Computed values

Compound	Space group	Case	Method	Remark	Result	observed
TiSi	No. 65	-	PBEsol	doubtful: a label or description may not fit the structure that was computed	heat of formation -0.61 eV atom⁻¹	TiSi (Pnma): formation enthalpy -159 kJ/mol
Zr2Ru3PdSi3	Amm2	(110) surface, 7.1 Å film	MACE-MPA-0 (machine-learned potential)	-	surface energy per unit area 2.04 J/m^2	-
Mg2Ba3	No. 123	(101) face, 4.2 Å film	HSE06	-	E_vac − EF 2.54 eV	-
BiZrSc	No. 129	(100) face, 10.6 Å film	HSE06	-	theoretical electronic band gap 0.00 eV	-
KNaTeBr6	P312	neutral Br vacancy, 27-atom cell	HSE06	-	theoretical energy of the lowest unoccupied state relative to the highest occupied state 1.581 eV; total magnetization of the cell 1 μ_B; largest local magnetic moment (spin contribution) 0.404 μ_B	-
AlGaTe3	No. 9	(010) face, 6.3 Å film	HSE06	-	⟨dNN⟩ 2.561 Å; slab thickness between the outermost nuclei 4.437 Å; shortest nearest-neighbor distance 2.528 Å	-
Al5NiTi	No. 160	-	r²SCAN	-	mean density of states in a window of roughly ±0.4 eV centred on EF 0.492 states/eV per atom	-
MoRbTeO6	No. 149	(11-20) face, 5.3 Å film	PET-MAD-S 1.6 (machine-learned potential)	-	surface energy per unit area 0.37 J/m^2	-
Cu2Ti3	No. 139	(110) face, 8.7 Å film	HSE06	-	E_vac − EF 4.36 eV	-
Zn7Pd	No. 225	Mg-on-Zn substitution (MgZn) (next to 12 Zn), 1 in 28	r²SCAN	-	lattice parameter a 7.665 Å; average bond length at the dopant site (12 nearest neighbors) 2.765 Å; atomic volume change ΔΩ/Ω0 1.095 %	-
Al6NiCuTi4	No. 164	-	r²SCAN	-	mean density of states in a window of roughly ±0.4 eV centred on EF 0.558 states/eV per atom; spin polarization near EF -26.74 %; largest local magnetic moment (spin contribution) 0.866 μ_B	-
GaAl3C3	No. 6	-	HLE16	-	strong-absorption onset (α = 10 μm⁻¹) 3.556 eV; reflectance at 589 nm 24.83 %; 589 nm refractive index 2.986; extinction coefficient κ (λ = 589 nm) 0.005; 193 nm refractive index 2.386; extinction coefficient κ (λ = 193 nm) 2.030	-
Ga3PdSc2	No. 194	-	PBEsol	-	mean density of states in a window of roughly ±0.4 eV centred on EF 0.779 states/eV per atom; Voigt–Reuss–Hill shear modulus 62.40 GPa; Hill-averaged Young's modulus 157.9 GPa; second-order elastic constant C11 186.8 GPa; second-order elastic constant C12 72.43 GPa; second-order elastic constant C13 69.38 GPa	-
Sr2FeAlO6	P4/mmm	Zn substituting for Al, 1 in 4	r²SCAN	doubtful	mean density of states in a window of roughly ±0.4 eV centred on EF 0.314 states/eV per atom; spin polarization near EF -48.76 %; total magnetization of the cell 17.03 μ_B	-
MnTl2Cl2Br4	No. 139	(101) face, 22.8 Å film	HSE06	-	theoretical electronic band gap 1.14 eV	-
AgZr2Sc2	No. 139	neutral Ag monovacancy (VAg), 25-atom cell, from the pure elements	SevenNet-0 (machine-learned potential)	-	E_form 1.34 eV	-
Sn2Au2Pd	No. 15	(001) face, 13.1 Å film	r²SCAN	-	E_vac − EF 4.57 eV	-
ZrHf2SeTe5	No. 156	Y-on-Hf substitution (YHf) (next to 3 Se and 3 Te), 12.5% Y	rVV10	-	mean density of states in a window of roughly ±0.4 eV centred on EF 0.253 states/eV per atom	-
La5PAs4	Immm	(010) surface, 12.2 Å film	HISS	-	theoretical electronic band gap 0.29 eV	-
Zn3MgO4	No. 26	N-on-O substitution (NO) (site 1 of 4), 6.25% N	HSE06	doubtful	theoretical max. energy gap near EF 1.822 eV	Zn3MgO4 (alloy, P63mc): band gap 3.83 eV (film, optical absorption)
AlGaO3	No. 8	neutral O monovacancy (VO) (site 1 of 9), 30-atom cell	r2SCAN+D4	-	theoretical max. energy gap near EF 3.424 eV; theoretical energy of the lowest unoccupied state relative to the highest occupied state 3.424 eV	AlGaO3 (alloy, R-3c): band gap 6.45 eV (film, XPS energy-loss onset)
Ru5Ni	R32	-	PBEsol	-	bulk modulus K 328 GPa	-
NbAg3Se3Te	No. 160	-	PBEsol	-	effective mass of electrons 1.12 mₑ	-
Pd3SrP	No. 6	-	HSE03	-	mean density of states in a window of roughly ±0.4 eV centred on EF 0.315 states/eV per atom	-